MoReIrGe [F-43m] by PET-OMat-S (machine-learned potential) -> shear modulus (VRH average) 13.60 GPa, polycrystalline Young's modulus (Hill) 40.05 GPa, second-order elastic constant C11 250.6 GPa, second-order elastic constant C12 238.2 GPa, second-order elastic constant C44 22.86 GPa, Poisson's ratio (Hill) 0.472
rhombohedral Co2CrGaO6 [R3, No. 146] by PBEsol+SOC -> net magnetic moment μ 0.30 μ_B/atom
pyrochlore Gd2Sn2O7, [110], [001] shear strain component = +1.8% by DFT-PBEsol -> largest on-site spin moment 6.783 μ_B, strain energy per atom 1.198 meV atom⁻¹, shearing stress (τ) 1.626 GPa [measured: unstrained Gd2Sn2O7 (pyrochlore, Fd-3m): ordered moment 6 μB (for Gd, 0.1 K, powder neutron diffraction)]
trigonal Co8NiAg [P3m1, No. 156] by DFT-PBEsol -> average DOS within approximately ±0.2 eV of the Fermi level 0.807 states/eV per atom, spin polarisation in the vicinity of the Fermi level -60.63 %, largest on-site spin moment 1.664 μ_B
monoclinic C4H6O2 [P21/c, No. 14], at 1.5 GPa by rVV10 (remark: doubtful) -> electron band mass 8.78 m₀
hcp Ru by DFT-r2SCAN -> lattice parameter a 2.709 Å, c-axis length 4.264 Å, ρ_calc 12.39 g/cm3, average distance from each atom to its closest neighbor 2.644 Å, shortest Ru–neighbor distance in the first coordination shell 2.644 Å, longest center-to-vertex distance in the Ru coordination polyhedron 2.709 Å [measured: a = 2.71, c = 4.28 Å (hexagonal), density 12.45 g/cm³ (hexagonal)]
cubic ordered In0.5Ga0.5Se [Fd-3m, No. 227] by PET-OMat-S (machine-learned potential) -> isotropic aggregate VS 1.856 km/s, Debye temperature from elastic constants 212.7 K
rhombohedral GeBi2Te4 [R-3m, No. 166] by DFT-HSE06 -> calculated energy band gap 1.02 eV [measured: band gap 0.23 eV]
tetragonal NbTi2O6 [P42/mnm, No. 136] by DFT-PBEsol -> average DOS within approximately ±0.4 eV of the Fermi level 0.519 states/eV per atom
tetragonal MnAg3 [P4/mmm, No. 123] by SOGGA -> average DOS within approximately ±0.4 eV of the Fermi level 0.561 states/eV per atom, largest on-site spin moment 4.035 μ_B
cubic MnRhCoGe [F-43m, No. 216], -1% uniaxial deformation along [111] by DFT (LDA) -> atomic volume 12.1 Å^3/atom
tetragonal BaEu4Y4 [I4/mmm, No. 139] by DFT-PBEsol -> net magnetic moment μ 3.34 μ_B/atom